Compound	Symmetry	System	Theory	Remark	Result	measured
CuGaInO4	R3m	-	PBEsol	-	volume 11.6 Å³ per atom	-
hexagonal gallium nitride	-	-	PBE0	-	calculated smallest direct gap 3.946 eV	band gap 3.4 eV (wurtzite, at Γ)
ordered Ge0.625Si0.375	P3m1	-	GFN1-xTB (tight binding)	-	volume 23.4 Å³ per atom	-
HLuO2	Pmn2_1	-	PBE	-	elastic Debye temperature 421.9 K	-
PdBr2	C2/c	-	PBE+D3(BJ)	-	shortest distance from Pd to its first shell of neighbours 2.453 Å; longest distance from Pd to its first shell of neighbours 2.454 Å	-
GeSSe	-	sheet, on the lattice of SnSSe	HSE06@PBE	doubtful	electron affinity 6.03 eV	-
anatase TiO2	I41/amd	-	PET-OMAD-S (machine-learned potential)	-	energy relative to the Pbcn structure -15.03 meV/atom	-
Hf2TiSe4Te2	P3m1	+1.6% biaxial strain in the (0001) plane	r2SCAN+D3(BJ)	-	volume 26.5 Å³ per atom	-
Mg2SnGeO6	R3	-0.5% biaxial strain in the (0001) plane	PBE	-	hole mass (harmonic mean over directions) 1.880 m_e; energy relative to the unstrained cell 0.751 meV/atom; mean in-plane stress, positive in tension -1.912 GPa	-
Sc2Te3 (scandium(III) telluride)	-	freestanding sheet, uniaxial Δa/a_0 = -1%, with a the shortest lattice vector	HSE06	-	calculated smallest direct gap 1.917 eV	-
K2N2O3S3	Pm	-	revPBE	-	energy of formation -0.55 eV per atom	-
C2GaV	P6_3mc	-	PBE	-	elastic constant C13 91.92 GPa; elastic constant C33 283.2 GPa; elastic constant C44 39.11 GPa; Poisson's ratio (Hill average) 0.340; longitudinal speed of sound in a polycrystal 7.029 km/s; transverse speed of sound in a polycrystal 3.464 km/s	-
Fe2Si2Y	I4/mmm	-	PW91	-	density of states within about 0.2 eV of the Fermi level 0.912 states/eV per atom	-
Co3Cu2	Immm	-1.6% uniaxial strain along [100]	MEAM (force field)	-	volume 11.5 Å³ per atom	-
ordered MoS0.5Se1.5	P3m1	-	PBE+D3(BJ)	-	lattice constant a 3.244 Å; lattice constant c 25.11 Å; density 6.687 g/cm³; mean distance to the nearest neighbour 2.486 Å	-
CaCr2O4 (calcium chromite)	Fd-3m	moments aligned ferromagnetically	PBEsol+U	-	net moment 0.86 μB per atom	-
Mg3O8Sn5	P4mm	-	LDA+U	-	mean electron mass 0.60 electron masses	-
CsCl-type lithium auride	-	-	r2SCAN	-	density of states within about 0.2 eV of the Fermi level 0.228 states/eV per atom; mean Fermi velocity 11.59 10⁵ m/s	-
CoF7RbSn	Cmcm	-	PBE+U	-	largest spin moment on one atom 2.790 μB	-
Heusler Co2SnTi	Fm-3m	-	r2SCAN	-	volume 13.9 Å³ per atom	volume 13.91 Å³/atom (diffraction)
MoWS4	C2/m	+1% biaxial strain in the (100) plane	MACE-MPA-0+D3(BJ) (machine-learned potential)	-	energy relative to the unstrained cell 3.707 meV/atom; mean in-plane stress, positive in tension 3.233 GPa	-
CuRh	Cmmm	-	PBE	-	energy of formation 0.14 eV per atom	-
AlN6Sc5	C2/m	-	PBEsol	-	density 4.340 g/cm³; mean distance to the nearest neighbour 2.181 Å; lattice constant a 16.16 Å; lattice constant b 3.115 Å; lattice constant c 5.407 Å; β of the conventional cell 109.2 °	-
Sn5S2SeTe2	I4mm	-	PBE	doubtful: the gap is so narrow that the bands may be inverted	hole mass (harmonic mean over directions) 0.234 m_e	-